Calculated properties

Within rSCAN, RbY₂TlS₄ (No. 187) is found to have a volume of 27 Å³/atom.

Within PBEsol, Cu₂AlBS₄ (No. 82) ((001) biaxial strain, ε = +0.8%) is found to have a volume of 16 Å³/atom.

Within SevenNet-l3i5 (machine-learned potential), YSc₃O₈ (No. 8) ((010) biaxial strain, ε = -1.6%) is found to have a volume of 11 Å³/atom.

Within PBEsol, Y₃Cu₂PdIn₃ (No. 189) is found to have a volume of 21 Å³/atom.

Within PET-OMAD-S (machine-learned potential), BaCaH₂N₂ (No. 109) is found to have a volume of 14 Å³/atom.

Zn₃SnTe₄ (No. 121) was studied in AM05, where its volume equals 32 Å³/atom.

MgHg₂ZnTe₄ (No. 156) was studied in LDA, where its volume equals 32 Å³/atom.

Within r2SCAN+D3(BJ)-ATM, CdMgS2 (Pmn21) (-1.2% uniaxial strain along [001]) is found to have a volume of 24 Å³/atom.

CaSn₂Te₃ (No. 71) was studied in PET-OMat-S (machine-learned potential), where its volume equals 33 Å³/atom.

Ag₂Al₂S₂TeSe (No. 1) was studied in PBEsol, where its volume equals 24 Å³/atom.

Within Hartree-Fock, ferric niobate (No. 30) (remark: not the ground state) is found to have a volume of 11 Å³/atom. Measurements on FeNbO4 (P2/c) find a volume of 10.82 Å³/atom (diffraction).

TiTaNbC₃ (No. 164) was studied in HSE06, where its volume equals 11 Å³/atom.